Formula; Symmetry; Case; Functional; Bulk modulus K [GPa]; lab value
ZnSiN₂; R3m; -; PET-OMat-S+D3(BJ) (machine-learned potential); 175; -
ordered HgSe₀.₈Te₀.₂; Imm2; -; Stillinger-Weber (force field); 49; -
fcc Au; -; -; WC; 174; bulk modulus = 173.2 GPa (298 K, isothermal)
NiO₂; Fd-3m; -; PET-OMat-S+D3(BJ) (machine-learned potential); 94; -
gamma′-Ni₃Al; -; -; MACE-MPA-0 (machine-learned potential); 160; bulk modulus = 173.9 GPa (single crystal)
L12 TaRh₃; -; -; DFT-PBEsol; 293; -
YAlO₃; R32; -; DFT-r2SCAN; 188; YAlO3 (Pnma): bulk modulus = 204 GPa (room-temperature measured value quoted from Poirier)
wurtzite GaAs; P6₃mc; -; DFT-r2SCAN; 73; GaAs (F-43m): bulk modulus = 75.5 GPa
Ga4TeSe2S; P3m1; -; PET-OMat-S+D3(BJ) (machine-learned potential); 30; -
cubic InP; F-43m; -; DFT-PBE; 59; bulk modulus = 71 GPa (from measured elastic constants)
TaNbW₂S₈; Cmmm; -; PET-OMAD-S (machine-learned potential); 129; -
B13Si2; R-3m; -; DFT-PBE; 152; -
HfSnGe₂O₈; Cmm2; -; SevenNet-l3i5 (machine-learned potential); 195; -
ZnO; F-43m; -; PET-MAD-S 1.6+D3(BJ) (machine-learned potential); 150; ZnO (wurtzite, P63mc): bulk modulus = 142.4 GPa
Ga3NAs2; Imm2; -; DFT-PBEsol; 90; -
ScInAlN3; P3m1; -; PET-MAD-S 1.6 (machine-learned potential); 217; -
NaLi5As2; P3m1; -; PET-OMat-S+D3(BJ) (machine-learned potential); 37; -
L12 Ni3Ge; Pm-3m; -; PW91; 188; -
Sc₂O₂Te; I4/mmm; -; RPBE; 83; -
RhNi₂Al₃; P-3m1; -; SevenNet-l3i5 (machine-learned potential); 165; -
RuPdNiSi₆; P3m1; -; MACE-MPA-0 (machine-learned potential); 150; -
Sn; Pm-3m; -; DFT-PBEsol; 54; Sn (I41/amd): bulk modulus = 53 GPa
Pt4AgLiIn2; P4/mmm; -; PET-OMat-S (machine-learned potential); 138; -
LuScO₂Br₂; P4mm; -; PBE+D3(BJ); 42; -
Sb; Pm-3m; -; DFT-PBE; 57; Sb (R-3m): bulk modulus = 38.3 GPa (298 K, isothermal)
Cd₂HgZnSe₄; P3m1; -; SevenNet-0 (machine-learned potential); 45; -
NbRuSi; F-43m; -; DFT-PBEsol; 199; -
ordered Hf₀.₅Ti₀.₅N; P-6m2; -; PET-MAD-S 1.6 (machine-learned potential); 234; -
Sc2InAl2N5; I4/mmm; -; MACE-MPA-0+D3(BJ) (machine-learned potential); 214; -
fcc Cu; -; -; GFN1-xTB (tight binding); 72; bulk modulus = 140 GPa (fcc)
K₃P; P6₃/mmc; on the lattice of K3As; PET-OMAD-S (machine-learned potential); 11; -
ordered GaP₀.₅Sb₀.₅; P-4m2; on the lattice of Ga2AsSb; DFT (LDA); 52; -